Computed values

Q: What does rev-vdW-DF2 give for Ba4Pt in P2/m?
A: The volume is 53.5 Å³/atom.

Q: What does r2SCAN meta-GGA give for the Ti-Nb-Al compound TiNbAl in P6_3/mmc (+2.4% shear strain between [11-20] and [1-100]) (remark: without LO-TO splitting)?
A: The highest zone-center phonon frequency is 363 cm-1.

Task: estimate the HISS result for the Nb-Mo-Pd compound Nb2MoPd in P4/mmm.
Answer: volume 16.4 Å³/atom

Task: estimate the r2SCAN+D3(BJ) result for 2H-tungsten(IV) sulfide (+2% biaxial strain in the (0001) plane, other dimensions held).
Answer: mean distance to the nearest neighbour 2.420 Å, shortest distance from W to its first shell of neighbours 2.420 Å and longest distance from W to its first shell of neighbours 2.420 Å

Q: What does evGW@r2SCAN give for CsKTe (cesium potassium telluride) in F-43m?
A: The calculated band gap is 3.73 eV.

Task: estimate the r2SCAN meta-GGA result for KCsSb2SSe3 in P1 (-2.25% biaxial strain in the (001) plane).
Answer: static dielectric constant 17.2

Q: What does DFT (PBEsol) give for the Ba-Ga compound Ba2Ga in I4/mmm?
A: The phonon-limited resistivity at 300 K is 35.4 μΩ cm.

Task: estimate the DFT (PBEsol) result for Ruddlesden-Popper distrontium titanate in I4/mmm.
Answer: volume 13.4 Å³/atom
Experiment gives it a volume of 13.58 Å³/atom (diffraction).

Task: estimate the rSCAN result for the Hf-Co-Ag compound HfCo2Ag in P4/mmm.
Answer: density of states within about 0.4 eV of the Fermi level 0.461 states/eV per atom, spin polarisation near the Fermi level -69.16 % and largest spin moment on one atom 0.780 μB

Q: What does r2SCAN meta-GGA give for the V-Zn-Cu compound V3ZnCu in I4mm?
A: The formation energy is -0.01 eV/atom.

Task: estimate the MS0 result for PbThRbCsS4 in P2/m.
Answer: formation energy -1.50 eV/atom

Q: What does r2SCAN meta-GGA give for CaRhF6 (calcium rhodium fluoride) in R-3?
A: The volume is 14.6 Å³/atom.